First-principles data

Task: estimate the r²SCAN result for NaBiTi2O6 (BNT) in R3, rhombohedral.
Answer: theoretical largest gap near E_F 3.026 eV and theoretical energy separation between the highest filled and lowest empty states 3.026 eV
Experimentally, NaBiTi2O6 (alloy, R3c) has a band gap of 3.26 eV (diffuse reflectance).

Task: estimate the HSE06 result for iron on the magnesium site in gamma-magnesium orthogermanate (1 in 16).
Answer: theoretical largest gap near E_F 2.678 eV, theoretical energy separation between the highest filled and lowest empty states 2.678 eV, total magnetization of the cell 4 μ_B and maximum spin magnetic moment on a single atom 3.589 μ_B
As measured, Mg2GeO4 (spinel, Fd-3m) has an optical gap of 5.1 eV (film, spectroscopic ellipsometry).

Task: estimate the DD-r2SCANH result for a neutral I vacancy in HfTeHI in R3m (28-atom cell).
Answer: theoretical largest gap near E_F 0.798 eV, theoretical energy separation between the highest filled and lowest empty states 0.326 eV, total magnetization of the cell 1 μ_B and maximum spin magnetic moment on a single atom 0.054 μ_B

Task: estimate the HSE06 result for HgZn5Se6 in R3.
Answer: theoretical largest gap near E_F 1.894 eV and theoretical energy separation between the highest filled and lowest empty states 1.894 eV

Task: estimate the HISS result for ordered Cd0.4Zn0.6S0.6Se0.4 in Imm2, orthorhombic.
Answer: theoretical largest gap near E_F 2.676 eV and theoretical energy separation between the highest filled and lowest empty states 2.676 eV

Q: What does DD-RSH-CAM give for selenium on the sulfur site in 2H-moly disulfide in P63/mmc, hexagonal (1 in 16)?
A: The theoretical largest gap near E_F is 1.458 eV and the theoretical energy separation between the highest filled and lowest empty states is 1.458 eV.

Q: What does HSE06 give for Rb2MnSe2 in Ibam (remark: not the ground state)?
A: The theoretical largest gap near E_F is 2.574 eV, the theoretical energy separation between the highest filled and lowest empty states is 2.574 eV and the maximum spin magnetic moment on a single atom is 4.466 μ_B.

Q: What does DD-r2SCANH give for sulfur on the oxygen site (site 1 of 2) in Ca3MoO6 in R-3, rhombohedral (1 in 24)?
A: The theoretical largest gap near E_F is 4.181 eV and the theoretical energy separation between the highest filled and lowest empty states is 4.181 eV.